DFT results

| formula | symmetry | system | method | calculated lowest direct bandgap [eV] | observed |
|---|---|---|---|---|---|
| ordered Cd$_{0.5}$Zn$_{0.5}$Se | R3m, no. 160 | - | HSE06+D3(BJ) | 1.603 | Cd0.5Zn0.5Se (alloy, F-43m): band gap 2.1 eV (experimental value quoted from Adachi's 2009 compilation) |
| ordered W$_{0.5}$Mo$_{0.5}$S$_{1.5}$Se$_{0.5}$ | P3m1, no. 156 | -1% biaxial strain in the (0001) plane | rev-vdW-DF2 | 1.726 | - |